In3Ga4Sb3As4 [R3m], at 3 GPa by SevenNet-0 (machine-learned potential) → volume per atom 27 Å³ per atom
C1 Co2 Sc1 [P6222], at 10 gigapascals by r²SCAN → volume per atom 11 Å³ per atom
keatite (SiO2) [P43212], -1.5% uniaxial strain along [110] by Vashishta (force field) → volume per atom 14 Å³ per atom [observed: unstrained SiO2 (P41212): volume = 13.34 Å³/atom (diffraction)]
Ag1 Cu1 [P21/m], -1.5% axial strain in the [001] direction by EAM (force field) → volume per atom 14 Å³ per atom
Mn1 Pt2 Sb1 [I4/mmm] by GGA-PBEsol → volume per atom 16 Å³ per atom
N1 S2 [P42nm], at 4 gigapascals by rev-vdW-DF2 → volume per atom 16 Å³ per atom
CuVF6 [R-3] by PET-MAD-S 1.6+D3(BJ) (machine-learned potential) → volume per atom 12 Å³ per atom
Fe2 O9 Sr3 Ti1 [P4/mmm], +1.6% axial strain in the [110] direction by r²SCAN → volume per atom 12 Å³ per atom
Mg4 S3 Se3 Sn2 [Cm] by MACE-MPA-0 (machine-learned potential) → volume per atom 22 Å³ per atom
NiAs-type BaO [P63/mmc], (11-20) plane strained biaxially by -1.6% by CHGNet 0.3.0+D3(BJ) (machine-learned potential) → volume per atom 21 Å³ per atom
Mo8 Ni1 [I4/mmm] by HSE → volume per atom 15 Å³ per atom
As4 Hf4 Ir1 Rh3 [P-43m] by r²SCAN → volume per atom 18 Å³ per atom
Na2AlH5 [P4/mmm] by r²SCAN+rVV10 → volume per atom 12 Å³ per atom
Mo1 Nb5 Pt4 [P4/mmm] by r²SCAN → volume per atom 17 Å³ per atom
Cu2 Na1 S4 V1 [P-42m], +2.4% axial strain in the [110] direction by SevenNet-l3i5 (machine-learned potential) → volume per atom 25 Å³ per atom
CoCu [P3m1] by GGA-PBEsol → volume per atom 11 Å³ per atom